Calculations on a Mn dopant on a Si site in tribarium silicate (Ba3SiO5) [I4/mcm] (1 of 4 replaced) with HSE yield a calculated widest gap near the Fermi level of 3.037 eV, a calculated gap between filled and empty levels of 3.037 eV, a net spin moment of the cell of 3 μB and a largest spin moment on one atom of 2.458 μB. Calculations on neutral interstitial O in Sr4TiCoO8 [Cmmm] (calculated in a cell of 28 atoms) with ωB97X yield a calculated widest gap near the Fermi level of 6.830 eV, a calculated gap between filled and empty levels of 6.830 eV and a largest spin moment on one atom of 0.979 μB. Calculations on a Mo dopant on a P site in chalcopyrite-type CuPN2 (10% Mo substitution) with HSE yield a calculated widest gap near the Fermi level of 1.884 eV, a calculated gap between filled and empty levels of 1.884 eV and a net spin moment of the cell of 1 μB. Calculations on Cd3ZnSn2O8 [Pm] with HSE yield a calculated widest gap near the Fermi level of 2.234 eV and a calculated gap between filled and empty levels of 2.234 eV. Calculations on a P dopant on a S site in K2Li2SSe [P4mm] (1 of 4 replaced) with HSE yield a calculated widest gap near the Fermi level of 1.797 eV, a calculated gap between filled and empty levels of 1.024 eV, a net spin moment of the cell of 1 μB and a largest spin moment on one atom of 0.510 μB. Calculations on CaPb15Se16 [Im-3m] with HSE yield a calculated widest gap near the Fermi level of 0.837 eV and a calculated gap between filled and empty levels of 0.837 eV. Calculations on CoBiAsO5 [P-1] with HSE yield a calculated widest gap near the Fermi level of 3.753 eV, a calculated gap between filled and empty levels of 3.753 eV and a largest spin moment on one atom of 2.687 μB. When ScNbO4 (P2/c) is measured, the optical gap is 4.8 eV (from a fit with excitons, not a Tauc plot, at room temperature, by diffuse reflectance, on a powder). With HSE, we obtain for a Li dopant on a Nb site in wolframite-type scandium orthoniobate (1 of 4 replaced) a calculated widest gap near the Fermi level of 2.337 eV, a calculated gap between filled and empty levels of 2.337 eV, a net spin moment of the cell of 4 μB and a largest spin moment on one atom of 0.740 μB. As measured, undoped Cs2SnCl6 (Fm-3m) has an optical gap of 4.66 eV (diffuse reflectance). Calculations on a neutral Cs interstitial in Cs2SnCl6 [P-3m1] (27-atom cell) with HISS yield a calculated widest gap near the Fermi level of 2.803 eV, a calculated gap between filled and empty levels of 1.105 eV, a net spin moment of the cell of 1 μB and a largest spin moment on one atom of 0.305 μB. With r²SCAN+rVV10, we obtain for LaScFe2O6 [R3] a calculated widest gap near the Fermi level of 0.630 eV and a calculated gap between filled and empty levels of 0.630 eV. Calculations on M-gadolinium orthotantalate with HLE17 yield a calculated widest gap near the Fermi level of 2.706 eV and a calculated gap between filled and empty levels of 2.706 eV. With r²SCAN, we obtain for B substituting for Ge (site 2 of 2) in Ge3N4 [P31c] (1 in 12) a calculated widest gap near the Fermi level of 2.578 eV and a calculated gap between filled and empty levels of 0.000 eV.